Compound & Space group & System & experiment & Functional & Result \\
\hline
MgZnTe$_2$ & P3m1 & P$_\text{Te}$ center (next to 3 Mg and 1 Zn), 1-in-18 replacement & - & GGA-PBEsol & lattice constant a 4.367 Å; lattice constant c 7.281 Å; mean distance from the doped site to its 4 nearest neighbours 2.421 Å; change in volume per atom -1.871 % \\
YAgGe & P31m & Si$_\text{Ge}$ center (next to 3 Ag and 6 Y), 1-in-9 replacement & - & GGA-PBEsol & lattice constant a 7.040 Å; lattice constant c 4.167 Å; mean distance from the doped site to its 9 nearest neighbours 2.856 Å; change in volume per atom -0.304 % \\
Ta2CN & Pmma & O substituting for N, 1 in 8 & - & r²SCAN & lattice constant a 5.781 Å; lattice constant b 2.994 Å; lattice constant c 5.191 Å; mean distance from the doped site to its 6 nearest neighbours 2.301 Å; change in volume per atom -0.037 % \\
β-NaFeO2-type ZnGeN$_2$ & - & - & a = 5.45 Å (powder, neutron diffraction, on the paper's own axes) & GGA-PBE & lattice constant a 5.511 Å; lattice constant b 6.496 Å; lattice constant c 5.249 Å; density 5.869 g/cm³; mean distance to the nearest neighbour 1.919 Å; shortest distance between two atoms 1.873 Å \\
W$_2$SSe$_3$ & Pmn2$_1$ & - & - & r2SCAN+D3(BJ) & lattice constant a 3.266 Å; lattice constant b 5.653 Å; lattice constant c 12.94 Å; density 8.852 g/cm³; mean distance to the nearest neighbour 2.467 Å; mean spacing of the layers 6.468 Å \\
InNbO$_4$ & P2/c & - & a = 4.836, b = 5.771, c = 5.144 Å (powder X-ray diffraction, on the paper's own axes) & GGA-PBE & lattice constant a 4.896 Å; lattice constant b 5.875 Å; lattice constant c 5.202 Å; density 6.032 g/cm³; mean distance to the nearest neighbour 1.968 Å; β of the conventional cell 91.05 ° \\
Ti3C2Si & P63/mmc & - & a = 3.062 Å (hexagonal) & r²SCAN & lattice constant a 3.071 Å; lattice constant c 17.69 Å \\
CuSnF$_6$ & P-1 & Al$_\text{Sn}$ center, 1-in-4 replacement & - & GGA-PBEsol & lattice constant a 5.055 Å; lattice constant b 5.071 Å; lattice constant c 5.356 Å; mean distance from the doped site to its 6 nearest neighbours 1.848 Å; change in volume per atom -6.907 % \\